First-principles data

Compound  Symmetry  System  Functional  Atomic volume [Å^3/atom]  experiment
Nb$_2$IrAl$_3$  P6$_3$/mmc, No. 194  -  PBEsol  15.3  -
MgCdZn  Imma, No. 74  -  r2SCAN  19.1  -
Hg2CuSbS4  I-42m  -  HSE06  24.9  -
Sc$_4$NbV$_3$Si$_4$  I-42m, No. 121  -  SevenNet-l3i5 (machine-learned potential)  17.2  -
W$_2$V$_2$CN$_3$  Cmmm, No. 65  -  PET-OMat-S (machine-learned potential)  9.7  -
K$_3$InCl$_6$  R-3, No. 148  -  BLYP  34.1  K3InCl6 (P21/c): volume = 27.65 Å³/atom (295 K, diffraction)
KNaCdSnS$_4$  I-4, No. 82  -  MS0  27.2  -
BaPtCuGe2  I-4m2  -  optPBE-vdW  22.1  -
ZnHOF  R3m, No. 160  relaxed from the Cm phase  r²SCAN+D3(BJ)-ATM  10.0  ZnHOF (Pnma): volume = 9.38 Å³/atom (diffraction)
Li$_5$Br$_4$F  R-3m, No. 166  -  PBEsol  17.4  -
Ti2MoAl3  P2/m  -  PBEsol  15.4  -
Ga2AlPN2  Imm2  -  r2SCAN  13.8  -
ZrTaNiSi3  Amm2  -  r2SCAN  15.5  -
CsNaOsO$_4$  I-4, No. 82  -  MACE-MPA-0 (machine-learned potential)  23.8  -
Mg$_2$HfO$_4$  C2/m, No. 12  -  TM  12.7  -
In3NbS4  I-43m  -  r2SCAN  27.6  -
IrPt$_4$  I4/m, No. 87  -  SevenNet-0 (machine-learned potential)  15.5  -
CdPb$_2$S$_3$  Immm, No. 71  -  PBEsol  23.7  -
Au$_2$CdSiSe$_2$Te$_2$  Fmm2, No. 42  -  PBEsol0  27.0  -
AuAg2In  F222  -  vdW-DF-cx  18.0  -
CaO$_2$  C2/c, No. 15  uniaxial strain ε = +3% along [010]  PBEsol  12.3  -
ScRhS  F-43m, No. 216  -  optB88-vdW  17.6  -
HfTiTe$_4$  P2/m, No. 10  at p = 4.5 GPa  r²SCAN+D3(BJ)  25.9  -
CaCu$_2$SiS$_4$  I-42m, No. 121  uniaxial strain ε = +0.8% along [100]  BLYP  21.4  -
In$_2$Bi$_2$Se$_5$  P-3m1, No. 164  -  vdW-DF-C09  27.1  -
Sc$_6$CuAuIn$_4$  I4/mmm, No. 139  (001) biaxial strain, ε = -1.5%  HSE06  20.9  -
TaNi$_5$  P-62m, No. 189  -  HSE06  11.5  -
Ca$_3$LaFe$_4$C$_4$  I4mm, No. 107  (100) biaxial strain, ε = -1%  SevenNet-0 (machine-learned potential)  16.3  -
BaAu$_2$Sn  R-3m, No. 166  -  r²SCAN+SOC  27.7  -
Ta2Ti3Ge  R-3m  -  r2SCAN  16.6  -
Sc$_2$Se$_3$  Immm, No. 71  uniaxial strain ε = +1% along [010]  LDA  23.1  -
BaPt$_2$Zn$_2$  I4/mmm, No. 139  -  r2SCAN  20.9  -